crystal & symmetry & observed & method & result \\
\hline
CaC$_2$ & I4/mmm, No. 139 & CaC2 (P-1): volume = 16.32 Å³/atom (diffraction) & DFT (PBE) & volume 16.1 Å³ per atom \\
Pb & Fm-3m & bulk modulus = 42 GPa (298 K) & PET-OMAD, Reuss's bound at 300 K, on a structure that the potential relaxed and DFT didn't & bulk modulus B$_0$ 35 GPa \\
Ti$_2$InC MAX phase & - & - & HSEsol & aggregate shear modulus 119 GPa; isotropic modulus of elasticity E 282 GPa; isotropic transverse contraction ratio 0.191; C11 340 GPa; C12 77.8 GPa; C13 62.0 GPa \\
NaH & Fm-3m, No. 225 & a = 4.88 Å (diffraction) & optB86b-vdW & unit cell dimension a 4.813 Å \\
zinc blende InAs & F-43m, No. 216 & volume = 27.79 Å³/atom (diffraction) & PBEsol, at 300 K with vibrations, on the crystal relaxed again in that & volume 28.4 Å³ per atom \\
dwornikite (NiSO$_4$·H$_2$O) & - & - & BLYP & aggregate shear modulus 31.4 GPa; isotropic modulus of elasticity E 79.3 GPa; isotropic transverse contraction ratio 0.263; C11 133 GPa; C12 57.0 GPa; C13 30.6 GPa \\
rock salt EuS & - & - & rev-vdW-DF2 & site-resolved spin magnetic moment of Eu 6.69 μB \\
c-Zr$_3$N$_4$ & - & - & revPBE+D3 & formation energy -1.64 eV per atom \\